Relaxed structures from a DFT study of cubic BN (F-43m) with S on 3.12% of the N sites (2.7×10²¹ cm⁻³); periodic array of neutral dopants, at the undoped r2SCAN lattice

They can include metastable forms, forms that only their symmetry keeps from distorting, and reference structures, such as a clean host or a free molecule. Many lattices were held, and may come from another functional.

A doped cell (32 B, 31 N and 1 S atoms), relaxed in r2SCAN on the undoped crystal's lattice:
64
Lattice="7.2194 0 0 0 7.2194 0 0 0 7.2194" pbc="T T T"
B 3.626 0 0.005
B 1.811 1.816 0.004
B 5.399 1.821 0.006
B 0 3.594 0.004
B 3.631 3.589 0.006
B 5.404 5.409 0.005
B 7.098 0.122 0.126
B 1.932 5.288 0.126
N 0.9 0.931 0.935
N 4.512 0.904 0.908
N 2.714 2.701 0.908
N 6.317 2.708 0.908
N 0.912 4.479 0.934
N 4.519 4.506 0.908
N 2.741 6.309 0.935
N 6.29 6.321 0.935
B 1.811 0.001 1.82
B 5.399 0.002 1.825
B 3.614 1.803 1.807
B 7.219 1.821 1.825
B 1.812 3.589 1.825
B 5.417 3.606 1.807
B 0 5.409 1.82
B 3.632 5.408 1.825
N 2.714 0.904 2.705
N 6.317 0.904 2.712
N 0.906 2.705 2.709
N 4.515 2.705 2.709
N 2.714 4.506 2.713
N 6.316 4.506 2.705
N 0.906 6.315 2.709
N 4.515 6.315 2.709
B 0 0.001 3.598
B 3.631 0.002 3.593
B 1.812 1.821 3.593
B 5.417 1.803 3.611
B 3.614 3.607 3.611
B 7.218 3.589 3.593
B 1.811 5.409 3.598
B 5.399 5.408 3.593
N 0.912 0.931 4.483
N 4.519 0.904 4.51
N 2.714 2.709 4.51
N 6.316 2.702 4.51
N 0.899 4.48 4.483
N 4.512 4.506 4.51
N 2.741 6.321 4.483
N 6.29 6.309 4.484
B 1.932 0.122 5.292
B 7.098 5.289 5.292
B 5.404 0.001 5.413
B 0 1.816 5.413
B 3.631 1.821 5.412
B 1.811 3.594 5.413
B 5.399 3.589 5.412
B 3.626 5.41 5.413
N 2.741 0.931 6.312
N 6.29 0.931 6.325
N 0.906 2.705 6.318
N 4.515 2.705 6.319
N 2.741 4.479 6.325
N 6.289 4.479 6.312
S 0.906 6.315 6.319
N 4.515 6.315 6.319
